trigonal Sr3Sc2IrO9 (P-3m1, No. 164) by HSE06 hybrid DFT → calculated band gap 1.6 eV
CaAu2O4 (I41/a) by HSE06 hybrid DFT → calculated band gap 3.4 eV
TlAgSbBr5 (C2/c) by r²SCAN+rVV10 → calculated band gap 2.1 eV
tetragonal Rb2MnBr4 (I4/mmm, No. 139) by HSE06 hybrid DFT → calculated band gap 4.6 eV
NbON (C2/m) by HSE06 hybrid DFT → calculated band gap 2.7 eV; vs observed: NbON (P21/c): band gap = 2.1 eV (film)
monoclinic K2HfSe3 (C2/m, No. 12) by HSE06 hybrid DFT → calculated band gap 2.8 eV
rhombohedral Mg3MoO6 (R3, No. 146) by HSE06 hybrid DFT → calculated band gap 3.9 eV
monoclinic K2PbS2 (P21/c, No. 14) by HSE06 hybrid DFT → calculated band gap 2.0 eV
tetragonal Nb5In2Ga (I4/mcm, No. 140) by r2SCAN meta-GGA → calculated band gap 0.0 eV
orthorhombic CsGdMgS3 (Cmcm, No. 63) by HSE06 hybrid DFT → calculated band gap 3.8 eV
NaNpO2(AsO4) (P-1) by HSE06 hybrid DFT → calculated band gap 3.7 eV
Y7GeS5 (Cmcm) by r2SCAN meta-GGA → calculated band gap 0.0 eV